Formula	Space group	Case	Method	Remark	Result	measured
AgScSe2	P-3m1	external pressure of 3 GPa	PBEsol	-	volumetric change -3.574 %	-
SrLaAg2Ge2	P-3m1	-	SevenNet-0 (machine-learned potential)	-	Hill shear modulus 19.00 GPa; E_VRH 50.02 GPa; elastic stiffness constant C11 95.00 GPa; elastic stiffness constant C12 43.88 GPa; elastic stiffness constant C13 34.76 GPa; elastic stiffness constant C33 40.91 GPa	-
LiGaSe2	I-42d	-	WC	-	computed E_g (direct) 2.051 eV	band gap 3.3 eV (powder, diffuse reflectance)
InZnAgLi	F-43m	-	PET-OMAD-S (machine-learned potential)	without LO-TO splitting	maximum zone-center phonon frequency (no LO-TO splitting) 314 1/cm	-
PdTi3	Cmcm	-	PBEsol	-	mean atomic volume 15.8 Å³/atom	-
GaInMg3O6	R3m	-	HSE06	-	electron band mass 0.32 m_0	-
PdRb2F5	P4/mmm	biaxial ε_∥ = +2.4%, (100) plane	r2SCAN	without LO-TO splitting	maximum zone-center phonon frequency (no LO-TO splitting) 540 1/cm	-
Sn2GeSiO8	Cmmm	-	PBEsol	-	ΔH_f -1.91 eV per atom	-
InIrZrMg	F-43m	-	LDA	-	mean atomic volume 17.2 Å³/atom	-
AlB2PAs2	Imm2	+2% uniaxial strain along [010], other dimensions held	GW (G0W0 from PBE)	-	computed electronic band gap 1.23 eV	-
AlLaSeS	Pm	-	r2SCAN	-	computed electronic band gap 1.18 eV	-
TaCs3S2Se2	Fmm2	biaxial ε_∥ = +2%, (001) plane	PBEsol	-	mean atomic volume 38.7 Å³/atom	-
Au6Nb2Ta	R-3m	external pressure of 4 GPa	HSE06	-	near-Fermi-level density of states (DOS, window half-width ≈ 0.2 eV) 0.212 states/eV per atom	-
NaKRbSb	P63mc	-	BLYP	-	elastic stiffness constant C13 6.34 GPa; elastic stiffness constant C33 14.06 GPa; elastic stiffness constant C44 6.95 GPa; isotropic Poisson ratio (VRH) 0.241; longitudinal wave velocity of the polycrystalline aggregate 2.804 km/s; polycrystalline transverse sound velocity 1.638 km/s	-
Ti3Si2	P4/mbm	-	LDA	-	near-Fermi-level density of states (DOS, window half-width ≈ 0.2 eV) 0.841 states/eV per atom	-
CoPdAgIn	Pmmm	+3% shear strain between [001] and [010]	PBEsol	doubtful: it relaxed to a cell whose proportions differ from the given one's by over 8%; without LO-TO splitting	maximum zone-center phonon frequency (no LO-TO splitting) 213 1/cm	-
SnSc4B2Se	P-6m2	-	MACE-MPA-0 (machine-learned potential)	-	Hill shear modulus 36.50 GPa; E_VRH 93.63 GPa; elastic stiffness constant C11 104.0 GPa; elastic stiffness constant C12 58.54 GPa; elastic stiffness constant C13 42.02 GPa; elastic stiffness constant C33 157.9 GPa	-
Au2Na4PAs	Amm2	-	PBEsol	-	Hill shear modulus 16.85 GPa; E_VRH 43.48 GPa; isotropic Poisson ratio (VRH) 0.290; longitudinal wave velocity of the polycrystalline aggregate 3.180 km/s; polycrystalline transverse sound velocity 1.728 km/s	-
AlGa5N6	Cmmm	-	HSE06	-	ΔH_f -0.28 eV per atom	-
10H-SiC	P3m1	uniaxial [0001] strain of +1%	r2SCAN	-	static relative permittivity 10.0	unstrained SiC (phase not stated): static permittivity 9.7 (298 K)
body-centered cubic Nb	-	biaxial ε_∥ = +1%, (001) plane	LDA	-	near-Fermi-level density of states (DOS, window half-width ≈ 0.2 eV) 1.518 states/eV per atom; mean Fermi velocity ⟨v_F⟩ 5.608 10⁵ m/s; E_strained − E_unstrained 2.643 meV per atom; average of the two in-plane principal stresses (tension taken as positive) 2.267 GPa	-
Ti2CaSrN4	P4mm	-	PBEsol	-	mean atomic volume 13.7 Å³/atom	-
SiSe2	Ibam	at 4 GPa	GW (G0W0 from HSE06)	-	computed electronic band gap 2.72 eV	SiSe2 (phase not stated) at ambient pressure: band gap 2.4 eV
tetragonal RuSrO3	I4/mcm	uniaxial [001] strain of +1%	HSE06	-	computed electronic band gap 0.00 eV	unstrained RuSrO3 (phase not stated): band gap 0 eV (metallic, no gap)
In2BP3	I-4m2	biaxial ε_∥ = -0.5%, (001) plane	r2SCAN	-	E_strained − E_unstrained 0.444 meV per atom; average of the two in-plane principal stresses (tension taken as positive) -0.644 GPa	-
AgCaSb	F-43m	-	r²SCAN+D3(BJ)	doubtful: the gap is so narrow that the bands may be inverted	electron band mass 0.39 m_0	-
Fe2CrCSn	P4/mmm	uniaxial [001] strain of +3%	r2SCAN	without LO-TO splitting	maximum zone-center phonon frequency (no LO-TO splitting) 604 1/cm	-
RhPt2Al2	P-3m1	-	HSE06	-	elastic stiffness constant C33 316.2 GPa; elastic stiffness constant C44 82.87 GPa; isotropic Poisson ratio (VRH) 0.307; longitudinal wave velocity of the polycrystalline aggregate 4.981 km/s; polycrystalline transverse sound velocity 2.631 km/s; Debye temperature from elastic wave velocities 355.6 K	-
NiPt2Ru3	P4/mmm	-	PBEsol	-	minimum optical phonon frequency ω_min at the Γ point (imaginary modes negative) 89.16 1/cm	-
AlW5	Cmmm	-	HSE06	doubtful: it includes the strain energy of another functional's geometry	ΔH_f 0.07 eV per atom	-
Lu3K3Se4S2	C2/m	-	HSE06	-	mean atomic volume 27.5 Å³/atom	-
AlZn2LiSe4	I-42m	-	MACE-MPA-0 (machine-learned potential)	-	B_0 48 GPa	-